DFT results

PdCuSn8 in C222 by PET-OMat-S (machine-learned potential) => G_VRH 15.43 GPa, E_VRH 41.70 GPa
ordered In0.5Ga0.5Sb in P3m1 by SCAN (remark: doubtful: it includes the strain energy of another functional's geometry) => formation energy per atom -0.1 eV atom⁻¹
Sn2AlGaMn2 in P4mm, no spin by DFT-PBE => V/N 17 Å³ per atom
hexagonal LaBr3 in P63/m, -1.2% biaxial strain in the (0001) plane by DFT-PBEsol => total energy per atom referenced to zero strain 0.999 meV/atom, ⟨σ∥⟩ (tension positive) -0.408 GPa
Hf2Sc2O5Se2 in I4/mmm, at 4 GPa by r²SCAN+rVV10 => harmonic mean of the directional hole effective masses 0.516 mₑ
TiSi3C4 in P3m1 by SevenNet-0 (machine-learned potential) => lowest optical-branch frequency at the BZ center (negative for an imaginary mode) 116.7 cm^-1
ScSb3Se3Te3 in Cm by DFT (LDA) (remark: doubtful) => average electron effective mass 0.23 mₑ
diamond-cubic Ge in Fd-3m by DFT-r2SCAN => ν_VRH 0.202, Vickers hardness (empirical model) 8.331 GPa, isotropic aggregate VP 5.297 km s⁻¹, polycrystalline transverse sound velocity 3.237 km s⁻¹, θD from the mean sound velocity 374.7 K; vs observed: Poisson's ratio 0.278 (cubic), Knoop hardness 780 kgf/mm² (diamond, 300 K), longitudinal speed of sound 5.41 km/s, transverse speed of sound 3.207 km/s (cubic, 0 K), Debye temperature 370 K (diamond structure, approximate value)
HfSi2N4 in P21/m, on the lattice of GeSi2N4 by DFT-PBEsol => harmonic mean of the directional hole effective masses 1.509 mₑ
LiNaClI in R3m, at 2 GPa by CHGNet 0.3.0 (machine-learned potential) => V/N 23 Å³ per atom
ZrHfSiGe in Pm, +2% biaxial strain in the (001) plane by DFT (LDA) => electronic density of states near the Fermi level (within about 0.2 eV) 0.308 states/eV per atom
NaBr in Pm-3m by DFT-PBE => theoretical density 3.292 g/cm³, mean nearest-neighbour distance 3.230 Å, unit-cell parameter a 3.730 Å, avg. NN distance at the Br site (8 neighbors) 3.230 Å; vs observed: NaBr (Fm-3m): density 3.2 g/cm³ (single crystal, 293 K)
D03 triiron silicide by MACE-MPA-0 (machine-learned potential) (remark: without LO-TO splitting) => highest Γ-point phonon frequency 293 cm^-1
NbMoS2Se2 in P3m1 by GFN1-xTB (tight binding) (remark: doubtful: it relaxed to a cell whose proportions differ from the given one's by over 8%) => V/N 18 Å³ per atom
AlBN2 in P-62m by r²SCAN+rVV10 => computed bandgap 3.2 eV
ordered Zr0.5Hf0.5Se2 in P4/mmm by DFT-PBEsol => formation energy per atom -1.0 eV atom⁻¹
AuSbSSe in R3m, at 2 GPa by PBE+D3 => average electron effective mass 0.23 mₑ
elemental ruthenium (Ru), +1% biaxial strain in the (0001) plane by DFT-PBE => electronic density of states near the Fermi level (within about 0.2 eV) 0.782 states/eV per atom, mean Fermi speed 6.918 10⁵ m/s
barium yttrium niobate (Ba2YNbO6) in Fm-3m, +0.75% biaxial strain in the (001) plane by DFT-PBE (remark: doubtful) => harmonic mean of the directional hole effective masses 1.415 mₑ
wurtzite AlN in P63mc by DFT (LDA) (remark: without LO-TO splitting) => highest Γ-point phonon frequency 736 cm^-1; vs observed: AlN (F-43m): highest zone-centre phonon 646 cm⁻¹ (film, infrared spectroscopic ellipsometry)
Sn2GeSiO6 in R3 by DFT-PBEsol => average electron effective mass 0.88 mₑ
CsCl-type ruthenium monosilicide in Pm-3m by vdW-DF-C09 (remark: without LO-TO splitting) => highest Γ-point phonon frequency 235 cm^-1
ordered KCl0.5Br0.5 in P4/mmm by B3LYP => computed bandgap 6.1 eV
PtFeGd in Imma by PET-OMat-S (machine-learned potential) (remark: without LO-TO splitting) => highest Γ-point phonon frequency 228 cm^-1